First-principles data

KVSe2O8 in C2/m / sX-LDA / maximum site-projected spin moment 1.925 Bohr magnetons
C12H24MnN6O2S4 in P2_1/c, external pressure of 4 GPa / rVV10 (remark: doubtful: the cell isn't fully relaxed) / maximum site-projected spin moment 4.136 Bohr magnetons
CuS2C2O6H6 in P-1 / PBEsol+SOC / maximum site-projected spin moment 0.658 Bohr magnetons / maximum absolute local orbital moment 0.082 Bohr magnetons
Th2FeSnN2As2 in P-4m2 / HSE12s / maximum site-projected spin moment 3.379 Bohr magnetons
KCdCrBr6 in P312 / PBEsol+SOC / maximum site-projected spin moment 2.910 Bohr magnetons / maximum absolute local orbital moment 0.019 Bohr magnetons
CrPtF6 in P-1, alternating spin-up and spin-down (100) planes / HSE06 / maximum site-projected spin moment 2.549 Bohr magnetons
Sc2MnTeO8 in Cmmm, spins alternating (110) planes / r2SCAN / maximum site-projected spin moment 2.872 Bohr magnetons / median of the optical transition energies 6.455 eV / energy relative to the FM-initialized state -2.86 meV per Mn atom
Eu2PBr in R-3m / HSE06 / maximum site-projected spin moment 6.702 Bohr magnetons
CsCrP2S7 in C2 / HSE06 / maximum site-projected spin moment 2.943 Bohr magnetons
SrVO3 in P2_1/m / AM05+U / maximum site-projected spin moment 1.035 Bohr magnetons
MnF2 (manganese(II) fluoride) in P4/nbm / LMBJ / maximum site-projected spin moment 4.722 Bohr magnetons; vs experimental value: MnF2 (rutile, P42/mnm): ordered moment 5 μB (for Mn)
MgCrIn4Se8 in R3m / HSE12s / maximum site-projected spin moment 3.572 Bohr magnetons
La6Mn2InGaS14 in P3, ferromagnetic / LDA / maximum site-projected spin moment 4.548 Bohr magnetons
LiLa2FeO6 in R-3 / LDA+U (remark: not the ground state) / maximum site-projected spin moment 2.520 Bohr magnetons
H4CrO2Cl2 in C2/m, spins up-up-down / HSE06 / maximum site-projected spin moment 3.697 Bohr magnetons / relative energy (ferromagnetic start = 0) -7.119 meV per Cr atom
NiWO4 (nickel tungstate) in P2/c, (010) in-plane biaxial strain of -2% / PBEsol / maximum site-projected spin moment 1.496 Bohr magnetons / median of the optical transition energies 3.670 eV / strain energy 8.097 meV/atom / average in-plane stress (tensile positive) -6.031 GPa; vs experimental value: unstrained NiWO4 (P2/c): ordered moment 2.25 μB (single crystal, for Ni, single-crystal neutron diffraction)